DFT results

When half-Heusler YNiSb is calculated with HSEsol, the lattice constant a is 6.256 Å. In the lab, it shows a = 6.312 Å (diffraction).

We ran revPBE+D3 on uvarovite (Ca3Cr2Si3O12) and found that its lattice constant a is 12.025 Å. Experimentally, Ca3Cr2Si3O12 (Ia-3d) has a = 11.988 Å (garnet).

We ran optB88-vdW on orthorhombic perovskite LaGaO3 and found that its isotropic shear modulus is 79.2 GPa, its isotropic Young's modulus is 204 GPa, its isotropic Poisson's ratio is 0.290, its elastic constant C11 is 243 GPa, its elastic constant C12 is 104 GPa and its elastic constant C13 is 106 GPa.

We ran r2SCAN+D4 on orthorhombic Ba2GdInSe5 [Cmc21] and found that its volume is 30 Å³/atom. Measurements on it find a volume of 29.57 Å³/atom (153 K, diffraction).

We ran LAK on orthorhombic Rb2CuCl4 [Cmce] and found that its spin moment of Cu is 0.63 μB.

We ran revTPSS on crednerite (CuMnO2) and found that its energy of formation is -1.2 eV/atom.

When α-CdSO4 is calculated with PET-OMATPES (a learned potential that was trained on r2SCAN), at its own relaxed structure and not DFT's, the energy of formation is -1.5 eV/atom. Measurements on CdSO4 (Pmn21) find a formation enthalpy of -222.22 kcal/mol (291 K).

We ran r2SCAN, corrected for spin-orbit coupling on monoclinic CsInTe2 [C2/c] and found that its energy of formation is -0.9 eV/atom.

We ran B3LYP on rhombohedral CdCl2 [R-3m] (remark: it relaxed far from the starting structure; the highest polar mode's) and found that its TO phonon at Γ is 209 cm⁻¹.

When inverse spinel NiFe2O4 [Imma] is calculated with r2SCANh, the bulk modulus is 206 GPa. Experiment gives NiFe2O4 (spinel, Fd-3m) a bulk modulus of 182 GPa.

When A15 Mo3Ga [Pm-3n] is calculated with PET-OMat (a learned potential that was trained on PBE), at its own relaxed structure and not DFT's, the volume is 15 Å³/atom. Measurements on it find a volume of 15.11 Å³/atom (300 K, diffraction).

When braunite (Mn7SiO12) is calculated with revTPSS, the lattice constant a is 9.464 Å and the lattice constant c is 18.651 Å. When Mn7SiO12 (I41/acd) is measured, a = 9.367, c = 18.583 Å (diffraction).

When Ba3GeS5 [Pnma] is calculated with DFT-PBE, the theoretical band gap is 2.1 eV. As measured, it has a band gap of 3.0 eV (orthorhombic, single crystal).

We ran DFT-HSE06 on GdPt2 [Fd-3m] and found that its volume is 19 Å³/atom. In experiments on it, the volume is 18.54 Å³/atom (diffraction).

We ran DFT (LDA) on cubanite (CuFe2S3) [Pnma] (remark: it relaxed far from the starting structure) and found that its net moment is 0.0 μB/atom.

We ran DFT-PBE on orthorhombic CsSmCdSe3 [Cmcm] and found that its volume is 34 Å³/atom. In experiments on it, the volume is 31.66 Å³/atom (153 K, diffraction).